Calculated properties

According to HISS, a neutral O vacancy (site 2 of 3) in double perovskite CrMn$_2$SbO$_6$ (40-atom supercell) (remark: not the ground state) has a theoretical widest gap near the Fermi level of 2.752 eV, a theoretical gap between filled and empty levels of 2.752 eV, a net spin moment of the cell of 52 μB and a largest spin moment on one atom of 4.425 μB.
At the HSE06 level, a neutral Ga-on-Al antisite (next to 4 P) in Ga3Al3P5As [P2] (24-atom cell) shows a theoretical widest gap near the Fermi level of 2.172 eV and a theoretical gap between filled and empty levels of 2.172 eV.
According to HSE06, a neutral S interstitial in Pb$_2$SSe [Pmmm, #47] (24-atom supercell) has a theoretical widest gap near the Fermi level of 0.710 eV and a theoretical gap between filled and empty levels of 0.710 eV. Experiment gives undoped PbS0.5Se0.5 (alloy, Fm-3m) a band gap of 0.33 eV (300 K).
At the r2SCAN+D3(BJ)-ATM level, Hf substituting for Sc (site 2 of 2) in Y2Sc4InN7 [R-3m] (1 in 12) shows a theoretical widest gap near the Fermi level of 0.662 eV and a theoretical gap between filled and empty levels of 0.000 eV.
According to HSE06, a neutral S vacancy (site 6 of 6) in Cd$_4$Hg$_3$S$_6$Se [R3m, #160] (42-atom supercell) has a theoretical widest gap near the Fermi level of 0.568 eV, a theoretical gap between filled and empty levels of 0.568 eV, a net spin moment of the cell of 0.000 μB and a largest spin moment on one atom of 0.000 μB.
At the HSE06 level, a substitutional Zn impurity at the Al site (next to 2 P and 2 Sb) in Ga$_6$Al$_2$P$_7$Sb [P1, #1] (1 out of 4) (remark: doubtful) shows a theoretical widest gap near the Fermi level of 0.626 eV.
According to HSE06+D3(BJ), a neutral Cl vacancy (site 1 of 3) in tantalum tetrachloride [C2/m, #12] (40-atom supercell) (remark: doubtful) has a theoretical widest gap near the Fermi level of 1.069 eV.
At the HSE06 level, SbVO4 [I41md] (remark: doubtful) shows a theoretical widest gap near the Fermi level of 1.700 eV.
According to r2SCANh, a substitutional Te impurity at the Sn site in kesterite-type CZTSe (1 out of 4) has a theoretical widest gap near the Fermi level of 0.732 eV and a theoretical gap between filled and empty levels of 0.732 eV. Experimentally, undoped Cu2ZnSnSe4 (kesterite, I-4) has a band gap of 1.0 eV (approximate value).
At the LDA level, a substitutional Au impurity at the Si site in beta-NaFeO2-type magnesium silicon nitride (Au doping level: 12.5%) shows a theoretical widest gap near the Fermi level of 2.417 eV and a theoretical gap between filled and empty levels of 0.113 eV. In experiments on undoped MgSiN2 (Pna21), the band gap is 5.6 eV (X-ray emission and absorption).
At the HSE06 level, As substituting for Sb (next to 1 Co, 1 Rh and 2 Sb) in RhCo3Sb12 [R-3] (1 in 24) shows a theoretical widest gap near the Fermi level of 0.406 eV and a theoretical gap between filled and empty levels of 0.406 eV.
According to HSE06, a substitutional Hg impurity at the Na site in cesium sodium lithium arsenide (Cs$_2$NaLi$_3$As$_2$) [Pm, #6] (1 out of 4) has a theoretical widest gap near the Fermi level of 0.422 eV, a theoretical gap between filled and empty levels of 0.184 eV, a net spin moment of the cell of 1 μB and a largest spin moment on one atom of 0.135 μB.